Simulation summary

NiPt2Ag (R-3m) was studied in r2SCAN, where its largest site-resolved magnetic moment equals 1.14 μ_B, its magnetic polarization J equals 0.00 T, its spin polarization ratio at the Fermi energy (absolute value) equals 0.00 % and its energy gain of the FM state over the most stable alternative spin configuration equals -25.6 meV per magnetic atom.
Within r2SCAN, AlGaNi8 (P6_3/mmc) (remark: the magnetic order is undecided) is found to have a largest site-resolved magnetic moment of 0.84 μ_B, a magnetic polarization J of 0.36 T, a spin polarization ratio at the Fermi energy (absolute value) of 71 % and an energy gain of the FM state over the most stable alternative spin configuration of 3 meV per magnetic atom.
Within r2SCAN, Fe3Mn2 (C2/c) is found to have a largest site-resolved magnetic moment of 3.61 μ_B, a magnetic polarization J of 2.78 T, a spin polarization ratio at the Fermi energy (absolute value) of 47 % and an energy gain of the FM state over the most stable alternative spin configuration of 44 meV per magnetic atom.
Bi17GdSb6Se36 (Pm) was studied in r²SCAN+rVV10 (remark: the magnetic order is undecided), where its largest site-resolved magnetic moment equals 6.99 μ_B, its magnetic polarization J equals 0.05 T and its energy gain of the FM state over the most stable alternative spin configuration equals 0.0 meV per magnetic atom.
Ca3CsO (Cmcm) was studied in r2SCAN (remark: the magnetic order is undecided), where its largest site-resolved magnetic moment equals 0.07 μ_B, its magnetic polarization J equals 0.00 T and its spin polarization ratio at the Fermi energy (absolute value) equals 0.00 %.
Within r²SCAN+U, Mn11Li4O24 (C2/m) (remark: the magnetic order is undecided) is found to have a largest site-resolved magnetic moment of 2.69 μ_B, a magnetic polarization J of 0.94 T and an energy gain of the FM state over the most stable alternative spin configuration of 0.0 meV per magnetic atom.
Within r²SCAN+U, VMg3O4 (Pm-3m) is found to have a largest site-resolved magnetic moment of 2.19 μ_B, a magnetic polarization J of 0.00 T and an energy gain of the FM state over the most stable alternative spin configuration of -106.8 meV per magnetic atom.
Within r2SCAN, UMnO4 (Cmmm) is found to have a largest site-resolved magnetic moment of 3.96 μ_B, a magnetic polarization J of 0.75 T, a spin polarization ratio at the Fermi energy (absolute value) of 99 % and an energy gain of the FM state over the most stable alternative spin configuration of 13 meV per magnetic atom.
Within r2SCAN, GdGaAl22Ge6O48 (P1) (remark: the magnetic order is undecided) is found to have a largest site-resolved magnetic moment of 6.81 μ_B.
Within r2SCAN, PdCoFe (P4mm) is found to have a largest site-resolved magnetic moment of 3.22 μ_B, a magnetic polarization J of 1.58 T, a spin polarization ratio at the Fermi energy (absolute value) of 50 % and an energy gain of the FM state over the most stable alternative spin configuration of 7 meV per magnetic atom.
Within r2SCAN, Ti2Al18Ga4NiMg2Na2O41 (Cm) (remark: the magnetic order is undecided) is found to have a largest site-resolved magnetic moment of 1.61 μ_B, a magnetic polarization J of 0.00 T and an energy gain of the FM state over the most stable alternative spin configuration of -3 meV per magnetic atom.
Within r²SCAN+U, V17Ca3O20 (C2/m) is found to have a largest site-resolved magnetic moment of 2.22 μ_B, a magnetic polarization J of 0.00 T and an energy gain of the FM state over the most stable alternative spin configuration of -256 meV per magnetic atom.
Within r²SCAN+rVV10, ZnMgCuTe3 (C2/m) is found to have a largest site-resolved magnetic moment of 0.16 μ_B, a magnetic polarization J of 0.00 T, a spin polarization ratio at the Fermi energy (absolute value) of 0.00 % and an energy gain of the FM state over the most stable alternative spin configuration of -4.1 meV per magnetic atom.
V4Sc2O9 (P-3c1) was studied in HSE06, where its largest site-resolved magnetic moment equals 1.54 μ_B, its magnetic polarization J equals 0.00 T and its energy gain of the FM state over the most stable alternative spin configuration equals -7 meV per magnetic atom.
Within r2SCAN, NiAgO2 (Cm) (remark: the magnetic order is undecided) is found to have a largest site-resolved magnetic moment of 0.77 μ_B, a magnetic polarization J of 0.00 T and a spin polarization ratio at the Fermi energy (absolute value) of 0.00 %. As measured, NiAgO2 (2H hexagonal, charge-ordered sqrt3 x sqrt3 cell, P6322) has an ordered moment of 1.522 μB (for Ni, 4 K, neutron powder diffraction).
Within r²SCAN+U, W2SrO6 (C2/m) (remark: the magnetic order is undecided) is found to have a largest site-resolved magnetic moment of 0.45 μ_B, a magnetic polarization J of 0.18 T and an energy gain of the FM state over the most stable alternative spin configuration of 0.0 meV per magnetic atom.
Within r²SCAN+U, Mo3Ba4O10 (I4/mmm) is found to have a largest site-resolved magnetic moment of 1.06 μ_B, a magnetic polarization J of 0.00 T and an energy gain of the FM state over the most stable alternative spin configuration of -142 meV per magnetic atom.
Zn4VZr (P6_3mc) was studied in r2SCAN, where its largest site-resolved magnetic moment equals 2.48 μ_B, its magnetic polarization J equals 0.35 T, its spin polarization ratio at the Fermi energy (absolute value) equals 5 % and its energy gain of the FM state over the most stable alternative spin configuration equals 14 meV per magnetic atom.
Within r2SCAN, Ni3Pd (P63/mmc) is found to have a largest site-resolved magnetic moment of 0.85 μ_B, a magnetic polarization J of 0.64 T, a spin polarization ratio at the Fermi energy (absolute value) of 80 % and an energy gain of the FM state over the most stable alternative spin configuration of 35 meV per magnetic atom. As measured, Ni0.75Pd0.25 (alloy, Fm-3m) has a saturation moment per atom of 0.59 μB.
Mn7O8 (Fm-3m) was studied in r²SCAN+U (remark: the magnetic order is undecided), where its largest site-resolved magnetic moment equals 4.25 μ_B, its magnetic polarization J equals 0.21 T and its energy gain of the FM state over the most stable alternative spin configuration equals -53 meV per magnetic atom.
Within r2SCAN, Bi2Ir3Fe4Ti9 (Imm2) (remark: the magnetic order is undecided) is found to have a largest site-resolved magnetic moment of 2.90 μ_B, a magnetic polarization J of 0.00 T and a spin polarization ratio at the Fermi energy (absolute value) of 0.00 %.
Within HSE06+D3, ZnPt17S36 (P2/m) is found to have a largest site-resolved magnetic moment of 0.19 μ_B and a magnetic polarization J of 0.01 T.
TiMnN2 (P4/nmm) was studied in r2SCAN, where its largest site-resolved magnetic moment equals 3.45 μ_B, its magnetic polarization J equals 0.00 T, its spin polarization ratio at the Fermi energy (absolute value) equals 0.00 % and its energy gain of the FM state over the most stable alternative spin configuration equals -96 meV per magnetic atom.
cubic Laves phase Fe2Zr was studied in r2SCAN, where its largest site-resolved magnetic moment equals 2.51 μ_B, its magnetic polarization J equals 0.93 T, its spin polarization ratio at the Fermi energy (absolute value) equals 11 % and its energy gain of the FM state over the most stable alternative spin configuration equals 151 meV per magnetic atom. In the lab, Fe2Zr (Fd-3m) shows an ordered moment of 1.56 μB (MgCu2 type, for Fe) and a saturation moment per atom of 1.153 μB (single crystal, 4.2 K, saturation magnetization).